{"formula": "LiNiO4V", "sg": "Imma", "xc": "Slack's formula on r2SCAN+U's elastic constants", "κ_L (Slack, 300 K) [W/mK]": 8.87}
{"formula": "CdNiO7P2", "sg": "C2", "xc": "r2SCAN+U", "ρ [g/cm3]": 4.60, "decomposition energy ΔE_d (compound minus competing phases) [meV atom⁻¹]": 7}
{"formula": "ullmannite-type PdSSb", "xc": "PBEsol", "net magnetization [Bohr magnetons per atom]": 0.00}
{"formula": "OSc6Sn2", "sg": "P-3m1", "case": "(10-11) facet", "xc": "r2SCAN", "specific surface energy [J m⁻²]": 1.26}
{"formula": "LuAl(BO3)2", "sg": "R-3", "case": "(2-1-16) surface", "xc": "r2SCAN", "specific surface energy [J m⁻²]": 1.16}
{"formula": "InPd2Se3", "sg": "P-3m1", "xc": "G₀W₀@r2SCAN", "excited-electron lifetime at 2 eV from one-shot GW [fs]": 7.3, "electron inelastic mean free path λ at 2 eV in the G0W0 approximation [nm]": 2.25, "electron inelastic mean free path λ at 5 eV in the G0W0 approximation [nm]": 0.9, "quasihole lifetime at 2 eV from one-shot GW [fs]": 8.7, "hole IMFP at 2 eV (G0W0) [nm]": 2.1}
{"formula": "InTa3N4", "sg": "Pm-3m", "xc": "PBEsol", "ΔE_f [eV/atom]": -0.49}
{"formula": "AlW5", "sg": "Cmmm", "xc": "r2SCAN", "bulk modulus [GPa]": 272}
{"formula": "BiIn4P3", "sg": "Amm2", "xc": "r2SCAN+rVV10", "shear modulus μ [GPa]": 26, "modulus of elasticity [GPa]": 68}
{"formula": "AgGaTe4Zn2", "sg": "Cm", "xc": "HSE06", "smallest vertical energy difference, up to 5 eV, between the electron band and the next band near the conduction band edge in HSE06 [eV]": 0.98}
{"formula": "chalcopyrite BCuSe2", "xc": "DD-RSH-CAM with spin-orbit coupling", "calculated VBM–CBM gap [eV]": 2.56}
{"formula": "CsF6Ga3O6Se2", "sg": "P6_3mc", "observed": "volume = 14.75 Å³/atom (273 K, diffraction)", "xc": "r2SCAN+rVV10", "volume per atom [Å^3/atom]": 14.4}
{"formula": "Fe3O4", "sg": "Imma", "observed": "Fe3O4 (Fd-3m): volume = 10.51 Å³/atom (14 K, diffraction)", "xc": "r2SCAN+U", "volume per atom [Å^3/atom]": 10.7}
{"formula": "TlSe-type In0.5Ga0.5Se", "sg": "I4/mcm", "xc": "r2SCAN+rVV10", "spin polarization P of the electric current (P < 0 for minority spin) [%]": 0.00, "rms electron velocity at the Fermi level [10⁵ m/s]": 2.48, "lowest Drude plasma frequency in any crystal direction [eV]": 0.41, "bulk resistivity times mean free path, ρ_0λ [10⁻¹⁶ Ω m²]": 672.1, "minimum ρλ over the transport axes [10⁻¹⁶ Ω m²]": 595.4, "ρ_0λ along the worst transport axis [10⁻¹⁶ Ω m²]": 905.3}
{"formula": "Cu5Ge", "sg": "R32", "xc": "optB86b-vdW", "ρ [g/cm3]": 8.82, "decomposition energy ΔE_d (compound minus competing phases) [meV atom⁻¹]": -3, "D(E_F) [per eV per atom]": 0.30}
{"formula": "BiScTe3", "sg": "R3m", "xc": "HSE06+D3", "ΔE_f [eV/atom]": -0.83}